[DFT-r2SCAN] BaRu21 (P-62m): volume per atom = 16 Å3/atom
[DFT-r2SCAN] NbNi2Pd (P2_1/m): volume per atom = 13 Å3/atom
[r2SCAN+rVV10] matlockite-type PbIF: volume per atom = 26 Å3/atom [experiment: volume 26.33 Å³/atom (293 K, diffraction)]
[DFT-r2SCAN] Ca4Ni13 (R-3m): volume per atom = 15 Å3/atom
[DFT-r2SCAN] ScTi2W2NiCu3 (I4mm): volume per atom = 14 Å3/atom
[DFT-r2SCAN] MoCrAl3Si (C2): volume per atom = 14 Å3/atom
[r2SCAN+U] MoSi2O7 (Cccm): volume per atom = 16 Å3/atom
[DFT-r2SCAN] NaHf2TaN4 (R-3m): volume per atom = 12 Å3/atom
[r2SCAN+rVV10] tetragonal InTe (I4/mcm): volume per atom = 32 Å3/atom [experiment: InTe (Fm-3m): volume 29.22 Å³/atom (diffraction)]
[r2SCAN+rVV10] Ba4Hf3O9F2 (P4/nmm): volume per atom = 15 Å3/atom
[r2SCAN-L] Pd8CuAg5Hg2 (C2/m): volume per atom = 16 Å3/atom
[DFT-r2SCAN] Sc16Ge11Se (P-4): volume per atom = 20 Å3/atom